First-principles data

DD-PBE0 gives InAlBP3 (Cm) (+2.4% uniaxial strain along [010], other dimensions held) a calculated direct gap E_g,dir of 1.252 eV.
r2SCAN predicts that Ti7TaC4 (R3m, no. 160) (remark: doubtful) has a phonon resistivity ρ_ph perpendicular to c at T = 300 K of 57.40 uOhm cm, a c-axis electron-phonon resistivity at 300 K of 66.29 uOhm cm, an EPC constant λ of 0.520 and a 300 K electron mean free path of 7.930 nm.
GFN1-xTB (tight binding) predicts that WMo3Se8 (P-6m2, no. 187) (+1.5% uniaxial strain along [11-20]) (remark: doubtful: it relaxed to a cell whose proportions differ from the given one's by over 8%) has a calculated direct gap E_g,dir of 1.096 eV.
PBEsol gives GaAlB2N4 (Pm, no. 6) (+3% biaxial strain in the (010) plane) a calculated direct gap E_g,dir of 3.268 eV.
LDA gives CuCl3 (C2/m, no. 12) (remark: not the ground state) a magnetic moment per atom of 0.46 μB/atom.
PBEsol predicts that Ag4ZnCuAl2 (Cmmm, no. 65) has a crystallographic density D_x of 8.432 g/cc, a mean distance to the closest neighbouring atom of 2.694 Å, a length of lattice vector a of 6.153 Å, a b lattice parameter of 6.182 Å, a cell length c of 6.362 Å and a ⟨d_NN⟩ (Ag site, 12-fold coordination) of 2.827 Å.
PBEsol predicts that Ba2Y2AsP (Imma, no. 74) (on the lattice of Ba2Sc2AsP) has a near-Fermi-level density of states (DOS, window half-width ≈ 0.4 eV) of 0.976 states/eV per atom.
HSE06+D3(BJ) gives Ga2I3Br (C2) a calculated band gap of 2.56 eV.
DD-RSH-CAM predicts that Cs2SeI4 (I4/mmm, no. 139) (+1.2% biaxial strain in the (001) plane) has a calculated band gap of 3.64 eV.
TASK predicts that FeSi-type ruthenium monosilicide (+3% uniaxial strain along [001], other dimensions held) has a calculated band gap of 0.15 eV. As measured, unstrained RuSi (P213) has a band gap of 0.31 eV (activated resistivity).
LDA predicts that CaMgSeS (Amm2, no. 38) (remark: doubtful: the cell and its end members may not have kept one structure) has an excess enthalpy over a mechanical mixture of Cmcm CaMgS2 and Cmcm CaMgSe2 of 17.24 meV per atom.
r²SCAN+rVV10 predicts that HfTiMoCo (P4mm) (on the lattice of HfTiMoPt) has a magnetic moment per atom of 0.12 μB/atom.
optB88-vdW gives SrRuRhAs2 (I-4m2, no. 119) a C33 of 93.22 GPa, a C44 of 18.78 GPa, a ν_VRH of 0.320, a polycrystalline longitudinal sound velocity of 4.268 km/s, a polycrystalline transverse sound velocity of 2.197 km/s and an elastic-constant Debye temperature T_D of 268.9 K.
PBEsol gives Cu2ZrBi2 (P-3m1, no. 164) a wavenumber of the lowest-lying optical phonon at the Brillouin zone centre (negative if imaginary) of 57.76 cm^-1.
PBEsol predicts that BeCu2Br4 (I-42m, no. 121) has a C13 of 26.86 GPa, a C33 of 45.18 GPa, a C44 of 20.94 GPa, a polycrystalline transverse sound velocity of 1.690 km/s and an elastic-constant Debye temperature T_D of 198.0 K.
BEEF-vdW predicts that Ti3Se2S4 (C2/m, no. 12) (at 4 GPa) has an atomic volume of 19.0 Å3/atom.